Calculated properties

LiMg2AlSe4 [#82] by PET-MAD-S 1.6 (machine-learned potential) -> volume 24.6 A^3/atom
Na3HF2 [#164] by PET-MAD-S 1.6 (machine-learned potential) -> volume 12.5 A^3/atom
1T-SiTe2 [P-3m1] by PBEsol -> volume 27.2 A^3/atom
Sr2Ag2SiGe [#99] by mBEEF -> volume 24.8 A^3/atom
Ga3Al2As4Sb [#8] by GFN1-xTB (tight binding) -> volume 23.9 A^3/atom
In2YSi2 [#139] by PET-MAD-S 1.6 (machine-learned potential) -> volume 22.4 A^3/atom
Mg3Co4Si4 [#217] by PBEsol -> volume 14.5 A^3/atom
Ti3O [#167] by HSE06 -> volume 13.4 A^3/atom; vs expt.: Ti3O (P-31c): volume 13.72 Å³/atom (diffraction)
Ni2CuAl3 [#164] by LDA -> volume 11.7 A^3/atom
ZnIr2Ga [#225] by MS2 -> volume 13.4 A^3/atom
PdNi2Cd3 [#123] by AM05 (remark: doubtful: it relaxed to a cell whose proportions differ from the given one's by over 8%) -> volume 14.9 A^3/atom
ilmenite-type NaNbO3 [#148] by r2SCAN+D3(BJ)-ATM -> volume 12.7 A^3/atom; vs expt.: volume 12.83 Å³/atom (diffraction)
PbSnTe2 [R-3m] by r2SCAN -> volume 33.6 A^3/atom
Ti2WSi6 [#21] by PBEsol -> volume 13.6 A^3/atom
Bi2STeCl2 [#156] by LDA -> volume 28.5 A^3/atom
ZrAuZn [#194] by HSE06 -> volume 17.6 A^3/atom